Calculated properties

Crystal & Symmetry & Case & Theory & Remark & Result & lab value \\
\hline
Au$_2$Ag$_3$ & #166 & - & EAM (force field) & - & Voigt–Reuss–Hill shear modulus 33.16 GPa; VRH-averaged elastic modulus E 91.24 GPa; C$_{11}$ 187.3 GPa; C$_{12}$ 106.2 GPa; C$_{13}$ 85.18 GPa; C$_{33}$ 177.7 GPa & - \\
SnMg$_2$F$_6$ & #189 & -0.5% axial strain in the [0001] direction & PET-OMat-S (machine-learned potential) & - & E$_{strain}$ 0.090 meV atom⁻¹; σ$_{uniaxial}$ (tensile > 0) -0.404 GPa & - \\
MgCdPt$_3$Si & #160 & - & r2SCAN meta-GGA & - & calculated density 12.73 g/cm^3; mean nearest-neighbour distance 2.573 Å; lattice constant a 5.476 Å; unit-cell parameter c 11.30 Å; avg. NN distance at the Cd site (16 neighbors) 3.082 Å & - \\
SrO & #194 & ε$_{biax}$ = +2% in the (11$\bar{2}$0) plane & TASK & - & strong-absorption onset (α = 10 μm⁻¹) 5.539 eV; 589 nm reflectivity 7.873 %; index of refraction n for 589 nm light 1.780; imaginary refractive index (589 nm) 0.000; index of refraction n for 193 nm light 2.173; imaginary refractive index (193 nm) 0.240 & unstrained SrO (Fm-3m): refractive index = 1.87 (average index) \\
FeCo$_4$Pd & #191 & - & PET-OMat-S (machine-learned potential) & - & mean atomic volume 12.0 Å³ per atom & - \\
C20H8S2 & P21/c & at 1.5 GPa & PET-OMAD-S+D3(BJ) (machine-learned potential) & - & min. optical phonon freq. at Γ (imag. as negative) 49.72 cm-1 & - \\
Au3NbTe4 & Ima2 & - & MVS & - & D(E) averaged from about 0.4 eV below to about 0.4 eV above E$_F$ 0.449 states/eV per atom & - \\
Tl$_2$NiCl$_5$ & #107 & - & GGA-PBEsol & - & net spin moment 0.12 Bohr magnetons per atom & - \\
Ag3Sn & Imm2 & - & HSE06 hybrid DFT & doubtful: it includes the strain energy of another functional's geometry & formation energy 0.02 eV per atom & Ag3Sn (Pmmn): formation enthalpy = -18.8 kJ/mol (extrapolated from measurements at 327 to 427 K, at 298 K, by electromotive force measurements) \\
ZrPtAl & #189 & -1% axial strain in the [1$\bar{1}$00] direction & GGA-PBEsol & - & E$_{strain}$ 0.738 meV atom⁻¹; σ$_{uniaxial}$ (tensile > 0) -0.977 GPa & - \\
Ti$_2$RuNiAs$_2$ & #122 & - & MACE-MPA-0 (machine-learned potential) & - & bulk elastic modulus 163 GPa & - \\
CrAl & #221 & - & GGA-PBEsol & not the ground state & D(E) averaged from about 0.2 eV below to about 0.2 eV above E$_F$ 0.530 states/eV per atom; average band velocity magnitude at E$_F$ 3.778 10⁵ m/s; spin polarization P close to the Fermi level -23.10 %; Voigt–Reuss–Hill shear modulus 97.62 GPa; VRH-averaged elastic modulus E 237.5 GPa; C$_{11}$ 221.4 GPa & - \\
Mo$_2$PtNiSi$_2$ & #216 & - & GGA-PBEsol & - & formation energy -0.02 eV per atom & - \\
Ti$_4$AlSiC$_2$ & #187 & - & r2SCAN meta-GGA & - & mean atomic volume 13.4 Å³ per atom & - \\
corundum-type Mg$_4$Ta$_2$O$_9$ & #165 & P$\bar{3}$c1 site ordering, fraction of unlike pairs = 67% & DFT-LDA & doubtful: it includes the strain energy of another functional's geometry & formation energy -3.18 eV per atom & - \\
NbO$_2$ & #141 & ε$_{biax}$ = +1.5% in the (001) plane & DFT-LDA & - & D(E) averaged from about 0.2 eV below to about 0.2 eV above E$_F$ 0.283 states/eV per atom & - \\